First-principles data

Experiment gives GaTe (C2/m) a band gap of 1.67 eV (nanostructure, 4 layers, room-temperature photoluminescence peak). We ran HSE06@PBE on a sheet of GaTe (R3m) (1 layer) and found that its calculated energy band gap is 2.1 eV.